Simulation summary

Formula; Space group; System; Functional; Volume [Å³/atom]; measured
Hf2Au3Cu; P4mm; -; MACE-MPA-0 (machine-learned potential); 18; -
Cd6Te5Se; Cm; -; r2SCAN; 34; -
WIr; P4/mmm; -; PET-OMat-S (machine-learned potential); 15; WIr (Pmma): volume = 14.78 Å³/atom (diffraction)
InAl4Sb5; Cm; -; SevenNet-l3i5 (machine-learned potential); 31; -
Sc2SSe2; C2/m; -; r2SCAN+D3(BJ); 23; -
ordered MgTe0.25Se0.75; Pm-3m; ε_biax = +2% in the (111) plane; mBEEF; 22; -
CdSiPAs; I212121; -; r2SCAN; 23; -
GaAl3N3As; Pm; -0.8% [100] uniaxial strain; HSE06; 13; -
ordered HfS0.5SeTe0.5; P3m1; -; rVV10; 27; -
BaCuSn; P4/nmm; -; PET-OMat-S (machine-learned potential); 29; -
Ca2CdTe3; P-3m1; -; PET-MAD-S 1.6 (machine-learned potential); 31; -
ZrV4Mo; F-43m; -; rev-vdW-DF2; 15; -
CuSnSbTe; R3m; -; HSE06; 30; -
FeB-type HfSi; Pnma; at 5 GPa; PET-OMAD-S (machine-learned potential); 16; HfSi (Pnma) at ambient pressure: volume = 16.97 Å³/atom (diffraction)
Co6Zn3Si2Ge; Cmmm; ε_biax = +1% in the (001) plane; r2SCAN; 11; -
ZnTlAlSeS2Te; P1; -; r2SCAN; 26; -